* orthorhombic WS2 (space group Pmn2_1): PBE+D3(BJ) computed band gap 0.00 eV; vs expt.: WS2 (phase not stated): band gap 1.4 eV (indirect, multilayer)
* trigonal SnPbS4 (space group P3m1): GW (G0W0 from PBE) computed band gap 0.90 eV
* zincospiroffite (Zn2Te3O8), +2% biaxial strain in the (001) plane: LAK computed band gap 3.95 eV; vs expt.: unstrained Zn2Te3O8 (C2/c): band gap 3.75 eV (single crystal, optical absorption)
* Cd2TeSe (space group P4/mmm): HSE computed band gap 0.00 eV
* monoclinic ordered Sc0.5Al0.25Ga0.25N (space group Cm): GGA-PBE computed band gap 1.02 eV
* Mg2SeTe (space group R3m): LDA computed band gap 1.48 eV
* rhombohedral LaYAl2O6 (space group R32), -3% biaxial strain in the (10-10) plane: HSE (remark: doubtful: the cells may differ in a second way, such as a distortion that only some of them made, so their differences needn't come from the stated change) computed band gap 5.50 eV
* monoclinic ordered Zn0.5Hg0.5Se0.75Te0.25 (space group Pm), at 8 GPa: vdW-DF2 computed band gap 0.60 eV